Q: What does DFT-PBE give for CaCd₂Sb₂ (space group P-3m1, #164)?
A: The formation energy is -0.47 eV per atom.

Task: estimate the r²SCAN+rVV10 result for CsTiCl₃ (cesium trichlorotitanate(III)) (space group Imm2, #44).
Answer: formation energy -2.13 eV per atom
When CsTiCl3 (P63/mmc) is measured, the formation enthalpy is -245.7 kcal/mol.

Task: estimate the hybrid DFT (HSE06) result for B₂HLiO₅Zn (space group P1, #1).
Answer: formation energy -2.08 eV per atom

Task: estimate the r²SCAN+rVV10 result for Be₂F₅K (space group P31m, #157).
Answer: formation energy -3.44 eV per atom

Q: What does DFT (r2SCAN) give for CoFeN (space group P4mm, #99)?
A: The formation energy is 0.05 eV per atom.

Task: estimate the DFT (r2SCAN) result for Pt₂Si₂TiZr (space group Pmn2₁, #31).
Answer: formation energy -1.14 eV per atom

Task: estimate the DFT (r2SCAN) result for EuSrTe₂ (space group R-3m, #166).
Answer: formation energy -2.00 eV per atom

Task: estimate the DFT (r2SCAN) result for Ba6PdHg3 (space group Immm).
Answer: formation energy -0.45 eV per atom

Task: estimate the DFT-PBE result for TlPb₂Br₅ (thallium dilead pentabromide) (space group I4/mcm, #140).
Answer: formation energy -0.91 eV per atom

Q: What does r²SCAN+U give for LiMnO₄V (space group Imma, #74)?
A: The formation energy is -2.37 eV per atom.

Task: estimate the DFT-PBE result for hexagonal manganese monoarsenide.
Answer: formation energy -0.21 eV per atom
In experiments on MnAs (P63/mmc), the formation enthalpy is -56.91 kJ/mol (powder).

Q: What does r²SCAN+rVV10 give for Rh2O3(II)-type diindium trioxide?
A: The formation energy is -1.88 eV per atom.
As measured, In2O3 (Ia-3) has a formation enthalpy of -222.47 kcal/mol (298 K).

Task: estimate the DFT (r2SCAN) result for TcCoSi (space group Pnma).
Answer: formation energy -0.41 eV per atom

Task: estimate the DFT-PBE result for CoPt₂ (space group I4/mcm, #140).
Answer: formation energy 0.09 eV per atom

Task: estimate the DFT-PBE result for HO₂Sc (space group R-3m, #166).
Answer: formation energy -2.55 eV per atom
In experiments on HO2Sc (orthorhombic), the formation enthalpy is -1093.3 kJ/mol (298 K).

Q: What does r²SCAN+D3 give for MgBr₂·9H₂O (space group C2/c, #15)?
A: The formation energy is -1.17 eV per atom.

Q: What does DFT (r2SCAN) give for FeInO₅Sr₂ (space group Ima2, #46)?
A: The formation energy is -2.38 eV per atom.

Task: estimate the DFT (r2SCAN) result for H₃IrTi₃ (space group Pm-3n, #223).
Answer: formation energy -0.54 eV per atom

Q: What does r²SCAN+rVV10 give for Cl₆Cs₂Po (space group P6₃mc, #186)?
A: The formation energy is -1.70 eV per atom.

Task: estimate the DFT (r2SCAN) result for AgF₆Nb (space group R-3, #148).
Answer: formation energy -2.85 eV per atom

Task: estimate the r²SCAN+U result for MnO₆VW (space group P4₂nm, #102).
Answer: formation energy -2.27 eV per atom

Q: What does DFT (r2SCAN) give for Ni₉Sn (space group Cmmm, #65)?
A: The formation energy is -0.03 eV per atom.

Q: What does r²SCAN+U give for Mn₂O₄Y (space group P2/m, #10)?
A: The formation energy is -2.71 eV per atom.

Q: What does DFT-PBE give for BaS₄SnSr (space group Ama2, #40)?
A: The formation energy is -1.44 eV per atom.

Q: What does r²SCAN0 give for F₄MgNa₂ (space group I4/mmm, #139)?
A: The formation energy is -3.37 eV per atom.

Q: What does DFT-PBE give for PdCl2 (space group R-3)?
A: The formation energy is -0.54 eV per atom.
As measured, PdCl2 (phase not stated) has a formation enthalpy of -198.7 kJ/mol (298 K).

Task: estimate the r²SCAN+U+rVV10 result for KMnO₂ (space group Pnma, #62).
Answer: formation energy -1.96 eV per atom

Task: estimate the DFT (r2SCAN) result for Pt₃ThZr₅ (space group Fmm2, #42).
Answer: formation energy -0.80 eV per atom

Q: What does r²SCAN+D4 give for Hf₅Nb₃Te₄ (space group P4mm, #99)?
A: The formation energy is -0.55 eV per atom.

Task: estimate the DFT-PBE result for LuPt2Al (space group Fm-3m).
Answer: formation energy -1.03 eV per atom

Task: estimate the DFT (r2SCAN) result for F₂FeO₃Th (space group C2/c, #15).
Answer: formation energy -2.97 eV per atom

Task: estimate the DFT-PBEsol result for Os2ReO6 (space group P42/mnm).
Answer: formation energy -1.09 eV per atom